Simulation summary

Ge2BiSbTeSe4 in Cm, No. 8, (100) biaxial strain, ε = -1.2% by DFT-PBEsol -> average volume per atom 26.7 Å3/atom
LuScAl2O6 in P4/mmm, No. 123 by SevenNet-0 (machine-learned potential) (remark: without LO-TO splitting) -> highest-frequency Γ mode without LO–TO splitting 880 cm⁻¹
SnGeSi2O8 in P3, No. 143, under 2 GPa pressure by DFT-PBE (remark: doubtful) -> harmonic average of the effective mass of holes over crystal directions 2.576 mₑ
Ba3BPO3 in P63/mmc, -1% biaxial strain in the (0001) plane by DFT-PBEsol -> average volume per atom 21.4 Å3/atom [measured: unstrained Ba3BPO3 (P63/mmc): volume = 22.13 Å³/atom (diffraction)]
Rb2CaV4O12 in I-4, No. 82 by PBE+U -> unit cell dimension a 8.145 angstrom, c-axis lattice parameter 10.82 angstrom
KLaZr2Se6 in P4/mmm, No. 123, under 1.5 GPa pressure by DFT-PBEsol -> average volume per atom 26.9 Å3/atom
PtFe4O5 in P2/m, No. 10 by PBE+U -> unit cell dimension a 4.368 angstrom, unit-cell edge length b 5.389 angstrom, c-axis lattice parameter 11.11 angstrom, angle between the a and c axes of the conventional cell 101.0 °
WZ gallium arsenide, under 1 GPa pressure by bond-order (force field) (remark: without LO-TO splitting) -> highest-frequency Γ mode without LO–TO splitting 314 cm⁻¹ [measured: GaAs (P63mc): highest zone-centre phonon = 267 cm⁻¹ (nanostructure, Raman scattering at room temperature)]
MgGe2SnO5 in P3m1, No. 156 by rev-vdW-DF2 -> average volume per atom 15.0 Å3/atom
Y2Pd2Pb in P4/mbm, on the lattice of Lu2Pd2Pb by DFT-PBEsol -> average nearest-neighbor distance 2.818 angstrom, average distance from the Y site to its 6 nearest neighbors 2.884 angstrom
MoWS2Te2 in P-6m2, No. 187, (0001) biaxial strain, ε = +0.75% by MACE-MPA-0+D3(BJ) (machine-learned potential) -> energy difference ΔE with respect to the unstrained lattice 1.245 meV/atom, average of the two in-plane principal stresses (tension taken as positive) 1.257 GPa
MgHfHg6 in P-6m2, No. 187 by PET-MAD-S 1.6 (machine-learned potential) -> average volume per atom 21.6 Å3/atom